Simulation summary

CsCdAuS2 in Cmme, no. 67 by BLYP -> lattice parameter a 7.151 Å, cell parameter along the b axis 14.455 Å, lattice parameter c 6.454 Å [observed: a = 6.583, b = 14.055, c = 6.037 Å (diffraction, on the paper's own axes)]
parawollastonite-type CdSiO3 by optB86b-vdW -> lattice parameter a 6.995 Å, cell parameter along the b axis 7.315 Å, lattice parameter c 15.125 Å, angle between the a and c axes 94.72 degrees [observed: a = 6.946, b = 7.256, c = 15.07 Å (on the paper's own axes)]
Sr2SnSe5 in P2_12_12, no. 18 by AM05 -> lattice parameter a 12.074 Å, cell parameter along the b axis 16.503 Å, lattice parameter c 8.604 Å [observed: a = 12.028, b = 16.541, c = 8.611 Å (293 K, diffraction, on the paper's own axes)]
Ti2InC MAX phase by r²SCAN+D3 -> lattice parameter a 3.115 Å, lattice parameter c 14.050 Å [observed: a = 3.13, c = 14.06 Å (MAX phase)]
zircon-type HoVO4 by LDA -> lattice parameter a 7.002 Å, lattice parameter c 6.153 Å [observed: a = 7.121, c = 6.293 Å (diffraction)]
K2Si2O5 in Cc, no. 9 by revPBE+D3 -> lattice parameter a 16.197 Å, cell parameter along the b axis 11.372 Å, lattice parameter c 9.931 Å, angle between the a and c axes 115.13 degrees
C15 ScIr2 by HSEsol -> lattice parameter a 7.291 Å [observed: a = 7.348 Å (diffraction)]
marcasite-type OsAs2 by optB88-vdW -> lattice parameter a 5.475 Å, cell parameter along the b axis 6.261 Å, lattice parameter c 3.065 Å [observed: a = 5.412, b = 6.19, c = 3.013 Å (on the paper's own axes)]
Cu12Sb4S13 tetrahedrite by vdW-DF2 -> lattice parameter a 10.788 Å [observed: a = 10.327 Å (tetrahedrite, 298 K, X-ray diffraction)]
TiNiSb in F-43m by r²SCANh -> lattice parameter a 5.911 Å [observed: a = 5.872 Å (diffraction)]
cubic HgF2 by vdW-DF-cx -> lattice parameter a 5.563 Å [observed: a = 5.537 Å (fluorite, 298 K)]
NbS2Cl2 in C2/m, no. 12 by PBE (remark: it relaxed far from the starting structure) -> lattice parameter a 6.365 Å, cell parameter along the b axis 11.184 Å, lattice parameter c 8.251 Å, angle between the a and c axes 113.88 degrees [observed: a = 6.278, b = 11.091, c = 6.693 Å (crystal structure determination, on the paper's own axes)]